DFT results

With r²SCAN, we obtain for Zn₂Ca in Imma a volume of 21 Å³ per atom.

With r²SCAN, we obtain for Ga₂Hf in I4₁/amd a volume of 17 Å³ per atom. In experiments on it, the volume is 17.36 Å³/atom (diffraction).